Simulation summary

Y0.208La1.792O3 (Ia-3), random alloy | r2SCAN meta-GGA | volume: 18 Å³/atom
HgCdTe (37.1% Hg) (F$\bar{4}$3m, no. 216), disordered solid solution | r2SCAN+rVV10 | volume: 35 Å³/atom
V$_{0.5}$Mo$_{0.5}$ (Im$\bar{3}$m, no. 229), disordered solid solution | r2SCAN meta-GGA | volume: 14 Å³/atom
V$_{0.25}$Zr$_{0.75}$N (Fm$\bar{3}$m, no. 225), disordered solid solution | r2SCAN meta-GGA | volume: 12 Å³/atom
Nb2Al0.75Ga0.25C (P63/mmc), random alloy | r2SCAN meta-GGA | volume: 15 Å³/atom
HfZr$_{3}$N$_{4}$ (R$\bar{3}$m, no. 166) | r2SCAN meta-GGA | volume: 12 Å³/atom
Ni$_{0.333}$Cu$_{0.667}$Nb$_{2}$O$_{6}$ (Pbcn, no. 60), disordered solid solution | r2SCAN+U | volume: 11 Å³/atom
beta-GaAlO$_{3}$ | r2SCAN meta-GGA | volume: 10 Å³/atom
GaSeCl (Pmn21) | r2SCAN+rVV10 | volume: 26 Å³/atom
BaSr$_{3}$In (P2$_{1}$/c, no. 14) | r2SCAN meta-GGA | volume: 50 Å³/atom
MgNi$_{2}$O$_{4}$ (I4$_{1}$/amd, no. 141) | r2SCAN meta-GGA | volume: 10 Å³/atom
BaLa2ZnS5 (I4/mcm) | r2SCAN meta-GGA | volume: 24 Å³/atom [measured: volume = 24.20 Å³/atom (diffraction)]